{"compound": "SiGe", "space_group": "P63mc", "method": "DFT (PBEsol)", "V/N [Å³ per atom]": 21.2}
{"compound": "SrCa2SnO", "space_group": "P4/mmm", "method": "r2SCAN meta-GGA", "V/N [Å³ per atom]": 24.0}
{"compound": "ordered Ta0.5Nb0.5As2", "space_group": "Cm", "method": "DFT (PBEsol)", "V/N [Å³ per atom]": 17.7}
{"compound": "NiNbP2", "space_group": "P6_3/mmc", "measured": "NiNbP2 (Pnma): volume = 13.78 Å³/atom (diffraction)", "method": "HSE06 hybrid DFT", "V/N [Å³ per atom]": 13.8}
{"compound": "CBrN", "space_group": "Pmmn", "system": "at 8 GPa", "method": "rVV10", "V/N [Å³ per atom]": 15.9}
{"compound": "Ag2Cu", "space_group": "I4/mcm", "method": "AM05", "V/N [Å³ per atom]": 15.3}
{"compound": "LiLuAg", "space_group": "P-62m", "method": "r2SCAN meta-GGA", "V/N [Å³ per atom]": 20.9}
{"compound": "PbSi3C3Sn", "space_group": "Pm", "method": "DFT (PBEsol)", "V/N [Å³ per atom]": 15.7}
{"compound": "HgCdC4N4S4", "space_group": "I-4", "system": "-3% uniaxial strain along [100]", "method": "DFT (PBEsol)", "V/N [Å³ per atom]": 21.4}
{"compound": "ordered In0.5Al0.5Te", "space_group": "Cm", "method": "GAM", "remark": "doubtful: it relaxed to a cell whose proportions differ from the given one's by over 8%", "V/N [Å³ per atom]": 39.2}
{"compound": "LiInTe2", "space_group": "P-3m1", "method": "DFT-LDA", "V/N [Å³ per atom]": 25.3}
{"compound": "ordered Ge0.6Sn0.4Se0.8Te0.2", "space_group": "R3m", "method": "DFT (PBEsol)", "V/N [Å³ per atom]": 24.4}
{"compound": "ZnGePAs", "space_group": "R3m", "system": "at 2 GPa", "method": "DFT (PBEsol)", "V/N [Å³ per atom]": 20.6}
{"compound": "CaY2Cu2Au", "space_group": "I4mm", "method": "HSE06 hybrid DFT", "V/N [Å³ per atom]": 22.6}
{"compound": "ordered GaSb0.2As0.8", "space_group": "I-4", "method": "DFT-LDA", "V/N [Å³ per atom]": 23.2}
{"compound": "IrNiCu2Al4", "space_group": "Pmmm", "method": "r2SCAN meta-GGA", "V/N [Å³ per atom]": 12.8}
{"compound": "InGa2As3", "space_group": "C2221", "method": "r2SCAN meta-GGA", "V/N [Å³ per atom]": 24.5}
{"compound": "Ba2MgB2O6", "space_group": "R-3m", "measured": "volume = 12.38 Å³/atom (diffraction)", "method": "DFT (PBEsol)", "V/N [Å³ per atom]": 12.2}
{"compound": "Ti2ZnN MAX phase", "system": "+1.2% uniaxial strain along [1-100]", "method": "r2SCAN meta-GGA", "V/N [Å³ per atom]": 13.1}
{"compound": "Pb3CdSTe3", "space_group": "R3m", "method": "PET-MAD-S 1.6 (machine-learned potential)", "V/N [Å³ per atom]": 31.1}
{"compound": "LaCu2In3", "space_group": "P6/mmm", "method": "r2SCAN meta-GGA", "V/N [Å³ per atom]": 21.4}
{"compound": "MgZrCo4", "space_group": "F-43m", "method": "MACE-MPA-0 (machine-learned potential)", "V/N [Å³ per atom]": 13.6}
{"compound": "1T-HfS2", "space_group": "P-3m1", "system": "at 2 GPa", "method": "DFT-LDA", "V/N [Å³ per atom]": 19.8}
{"compound": "TaSn3Se8", "space_group": "P2/m", "method": "HSE06+D3(BJ)", "V/N [Å³ per atom]": 24.0}
{"compound": "AuAgIn3Sn", "space_group": "Pmm2", "method": "DFT (PBEsol)", "V/N [Å³ per atom]": 23.8}
{"compound": "CrSn2", "space_group": "I4/mmm", "measured": "CrSn2 (Fddd): volume = 19.68 Å³/atom (diffraction)", "method": "optB88-vdW", "V/N [Å³ per atom]": 19.2}
{"compound": "SiF4", "space_group": "I-43m", "system": "at 4 GPa", "measured": "SiF4 (I-43m) at ambient pressure: volume = 15.83 Å³/atom (diffraction)", "method": "r2SCAN+D3(BJ)", "remark": "doubtful", "V/N [Å³ per atom]": 12.3}
{"compound": "Co2NiAl", "space_group": "P4/mmm", "system": "at 3 GPa", "method": "EAM (force field)", "remark": "doubtful: it relaxed to a cell whose proportions differ from the given one's by over 8%", "V/N [Å³ per atom]": 12.0}
{"compound": "ordered RbZnP0.5As0.5", "space_group": "P-6m2", "method": "vdW-DF3-opt1", "V/N [Å³ per atom]": 26.5}
{"compound": "Pd3Au", "space_group": "I4/mmm", "system": "-2.25% biaxial strain in the (100) plane", "method": "SCAN+rVV10", "V/N [Å³ per atom]": 15.1}
{"compound": "TaSn3S4Se4", "space_group": "P3m1", "method": "HSE06+D3(BJ)", "V/N [Å³ per atom]": 21.9}
{"compound": "GaAlP2", "space_group": "Pmm2", "method": "r2SCAN-L", "V/N [Å³ per atom]": 20.3}